Calculated properties

Calculations on Sr2Mn2O5 [Pbam] with r2SCAN+U and HSE06 yield a total (electronic + ionic) dielectric constant of 15.4. With r2SCAN and HSE06, we obtain for O3-type NaCrS$_{2}$ a total (electronic + ionic) dielectric constant of 10.4. Calculations on KAuSe [Cmcm] with r2SCAN and r2SCAN+rVV10 yield a total (electronic + ionic) dielectric constant of 7.9. With r2SCAN and r2SCAN+rVV10, we obtain for RbAu$_{3}$Se$_{2}$ [P-3m1] a total (electronic + ionic) dielectric constant of 9.3. Calculations on Sr$_{2}$SnO$_{4}$ [P4$_{2}$/ncm] with DFT-r2SCAN yield a total (electronic + ionic) dielectric constant of 14.4. Calculations on Cu$_{2}$CdSiTeS$_{3}$ [Cm] with DFT-r2SCAN yield a total (electronic + ionic) dielectric constant of 10.6. Calculations on ilmenite NiTiO$_{3}$ with PBEsol+U yield a total (electronic + ionic) dielectric constant of 20.1. In the lab, it shows a static permittivity of 14.83 (powder, 0 K, capacitance at 1 kHz). With r2SCAN+U+rVV10 and HSE06, we obtain for Mn3In2F8 [C2/m] a total (electronic + ionic) dielectric constant of 7.7. With DFT-r2SCAN, we obtain for Y$_{6}$UO$_{12}$ [R-3] a total (electronic + ionic) dielectric constant of 15.1. Calculations on SrRh2(SeO3)4 [P2/m] with DFT-r2SCAN yield a total (electronic + ionic) dielectric constant of 8.4. Calculations on K3VO2(SO4)2 [P21] with DFT-r2SCAN yield a total (electronic + ionic) dielectric constant of 5.7. Calculations on Cd$_{4}$OS$_{3}$ [Pmn2$_{1}$] with DFT-r2SCAN yield a total (electronic + ionic) dielectric constant of 9.8. Calculations on HgP2 [P63/mmc] with r2SCAN and r2SCAN+rVV10 yield a total (electronic + ionic) dielectric constant of 19.7. Calculations on ZnIn2TiO6 [R3] with DFT-r2SCAN yield a total (electronic + ionic) dielectric constant of 20.4. With DFT-r2SCAN, we obtain for Na3AlAs2 [Ibam] a total (electronic + ionic) dielectric constant of 15.1. Calculations on NaMo$_{6}$Cl$_{13}$ [P-1] with r2SCAN+U and r2SCAN+U+rVV10 yield a total (electronic + ionic) dielectric constant of 5.4.